DFT results

* BiSb (Fm$\bar{3}$m): rSCAN theoretical band gap 0.00 eV
* Al$_{2}$GaN$_{3}$ (P6$_{3}$mc), +3.6% shear strain between [1-100] and [0001]: revPBE+D3(BJ) theoretical band gap 3.00 eV [experiment: Al2GaN3 (alloy, P63mc): band gap = 4.87 eV (film, optical transmittance and reflectance)]
* Sb$_{2}$SeTe$_{2}$, 2D slab, +0.5% uniaxial strain along a shortest lattice vector: HSE06@PBE theoretical band gap 1.14 eV
* PbLa$_{3}$N (Pm$\bar{3}$m), at 1 GPa: LDA theoretical band gap 0.00 eV